{"formula": "MgTe", "sg": "F-43m", "case": "+6.75% shear strain between [001] and [110]", "xc": "DFT-LDA", "calculated band gap [eV]": 1.9, "experiment": "unstrained MgTe (F-43m): band gap = 3.6 eV"}
{"formula": "AlTiSb", "sg": "P4/nmm, tetragonal", "case": "lattice fixed to that of TiGaSb", "xc": "r2SCAN meta-GGA", "calculated band gap [eV]": 0.0}
{"formula": "ZnTa2O6", "sg": "P42/mnm", "xc": "AM05", "calculated band gap [eV]": 2.8, "experiment": "ZnTa2O6 (Pbcn): band gap = 4.36 eV"}
{"formula": "TiSc2O", "sg": "P63/mmc, hexagonal", "case": "lattice fixed to that of Sc2ZrO", "xc": "PBEsol+DMFT", "calculated band gap [eV]": 0.0}
{"formula": "TiV4W", "sg": "F-43m", "case": "-2% biaxial strain in the (001) plane", "xc": "DFT (PBEsol)", "calculated band gap [eV]": 0.0}
{"formula": "BaMgB2O5", "sg": "C2", "xc": "HSE12s", "calculated band gap [eV]": 6.4}
{"formula": "HfPbK2Te4", "sg": "P2/m, monoclinic", "xc": "DD-PBE0", "calculated band gap [eV]": 0.9}
{"formula": "Pb3SeTe2", "sg": "Immm, orthorhombic", "case": "(001) biaxial strain, ε = -1%", "xc": "HSE06 hybrid DFT", "calculated band gap [eV]": 0.9}